Calculated properties

crystal; space group; theory; volume [Å³ per atom]; experimental value
monoclinic Ho2CP2O2; C2/m, #12; SevenNet-l3i5 (machine-learned potential); 18; -
tetragonal CaRhBi2; P4/nmm, #129; PBEsol; 25; -
tetragonal K2NiCl5; I4mm, #107; SevenNet-l3i5+D3(BJ) (machine-learned potential); 27; -
orthorhombic Cu2CdSiTe4; Fmm2, #42; r2SCAN; 28; -
tetragonal SrPtGe3; I4mm, #107; PBEsol; 20; -
monoclinic La3In2Ga2; C2/m, #12; r2SCAN; 29; -
tetragonal Tl2HgSiTe4; I-42m, #121; HSE06; 33; -
CsK2Sb; Fm-3m; r2SCAN; 40; -
WAlO4; P21/c; r2SCAN; 10; WAlO4 (C2/m): volume = 9.78 Å³/atom (diffraction)
cubic NaBaSrO6I; F-43m, #216; MACE-MPA-0 (machine-learned potential); 15; -
hexagonal ZrOs3B2; P6/mmm, #191; PBEsol; 13; -
orthorhombic ordered MgS0.5Se0.5; Pmn2_1, #31; HSEsol; 24; -
Sn4Ge2PbSi; Cm; PBEsol; 30; -
monoclinic Hf4FeNiAs2; Pm, #6; r2SCAN+rVV10; 17; -
Heusler TiCu2Al; -; EAM (force field); 15; volume = 13.66 Å³/atom (diffraction)
trigonal Sc2HfIr2; P-3m1, #164; r2SCAN; 20; -
tetragonal MgSc2Sn2; P4/mbm, #127; PET-MAD-S 1.6 (machine-learned potential); 23; -
monoclinic Cu2HfP2; C2/m, #12; PET-OMat-S (machine-learned potential); 15; -
monoclinic Sn2GeTe3Se; Cm, #8; HSE06; 30; -
monoclinic NbV3As4Te4; C2, #5; r2SCAN; 20; -
tetragonal Ta3Nb2Au; P4/mmm, #123; r2SCAN+SOC; 18; -
monoclinic ordered Ge0.4Si0.6; C2/c, #15; r2SCAN; 21; -
Hf6MnZn5; Immm; r2SCAN+rVV10; 17; -
rhombohedral Ru2Ir2CuAl3; R-3m, #166; PBEsol; 13; -